{"compound": "cubic MgYIr4", "space_group": "F-43m", "method": "HSE06", "computed energy gap [eV]": 0.0}
{"compound": "cubic triiron silicide", "space_group": "Fm-3m", "system": "uniaxially strained by -3.6% along [110]", "method": "HSE06", "computed energy gap [eV]": 0.0, "observed": "unstrained Fe3Si (Fm-3m): band gap = 0 eV (metallic, no gap)"}
{"compound": "hexagonal LaIr3B2", "space_group": "P6/mmm", "method": "HSE06", "remark": "doubtful: it relaxed to a cell whose proportions differ from the given one's by over 8%", "computed energy gap [eV]": 0.0, "observed": "band gap = 0 eV (a metal, no gap)"}
{"compound": "cubic Li4Ta3NbO12", "space_group": "Im-3m", "method": "HISS", "computed energy gap [eV]": 4.3, "observed": "LiNb0.25Ta0.75O3 (alloy, R3c): band gap = 4.18 eV (diffuse reflectance)"}
{"compound": "trigonal Mn6N", "space_group": "P-31m", "system": "ε_biax = -1.6% in the (0001) plane", "method": "HSE06", "computed energy gap [eV]": 0.0}
{"compound": "trigonal HfZrPtS6", "space_group": "P3m1", "system": "ε_biax = +1.5% in the (0001) plane", "method": "rVV10", "computed energy gap [eV]": 0.6}
{"compound": "SiBr2Cl", "space_group": "C2/m", "system": "at 2 GPa", "method": "evGW@r²SCAN", "computed energy gap [eV]": 7.1}
{"compound": "SnCdZnO3", "space_group": "P-3m1", "method": "LDA", "computed energy gap [eV]": 0.0}
{"compound": "tetragonal Rb2AlH5", "space_group": "P4/mmm", "method": "PBEsol", "computed energy gap [eV]": 2.2}
{"compound": "monoclinic CaMg5N4", "space_group": "C2", "method": "HSE06", "computed energy gap [eV]": 2.1}
{"compound": "stannite Cu2HgSnSe4", "space_group": "I-42m", "system": "uniaxially strained by +1% along [110]", "method": "HSE06", "computed energy gap [eV]": 0.3, "observed": "unstrained Cu2HgSnSe4 (tetragonal, I-42m): band gap = 0.17 eV"}
{"compound": "cubic TaMnCoAl", "space_group": "F-43m", "system": "at 4.5 gigapascals", "method": "evGW0@r²SCAN", "computed energy gap [eV]": 0.3}
{"compound": "cubic methane", "space_group": "I-43m", "method": "r²SCAN+D3(BJ)", "remark": "doubtful: two programs disagree under rev-vdW-DF2", "computed energy gap [eV]": 8.6}
{"compound": "orthorhombic Al3As2Sb", "space_group": "Imm2", "system": "+4.5% (010) biaxial strain, out-of-plane dimension fixed", "method": "LDA", "computed energy gap [eV]": 0.6}
{"compound": "monoclinic Sr2CP2BrI", "space_group": "Cm", "method": "PBEsol", "computed energy gap [eV]": 1.3}
{"compound": "orthorhombic Ba2SnS4", "space_group": "Ama2", "method": "HISS", "computed energy gap [eV]": 4.1}
{"compound": "beta-lead monoxide", "method": "B3LYP", "computed energy gap [eV]": 3.5, "observed": "band gap = 2.8 eV (massicot (β), approximate value)"}
{"compound": "orthorhombic disilver trioxide", "space_group": "Fdd2", "method": "mBJ", "computed energy gap [eV]": 1.2}
{"compound": "trigonal W2HfSi2C5", "space_group": "P3m1", "method": "BLYP", "computed energy gap [eV]": 0.0}
{"compound": "orthorhombic Cd2ZnSeS2", "space_group": "Cmc21", "method": "HISS", "computed energy gap [eV]": 2.7}
{"compound": "tetragonal Ag2ZnSiS4", "space_group": "I-4", "method": "ωB97X", "computed energy gap [eV]": 7.5, "observed": "Ag2ZnSiS4 (Pc): optical gap = 3.28 eV (at an unstated temperature, by diffuse reflectance spectroscopy)"}
{"compound": "orthorhombic ordered RhCd0.5Zn1.5", "space_group": "Cmmm", "method": "LDA", "computed energy gap [eV]": 0.0}
{"compound": "orthorhombic Zr3Ti3Mn2CoPd3", "space_group": "Cmm2", "method": "r2SCAN", "computed energy gap [eV]": 0.0}
{"compound": "RuIn3", "space_group": "P42/mnm", "system": "+1.6% uniaxial strain along [110]", "method": "HISS", "computed energy gap [eV]": 0.6}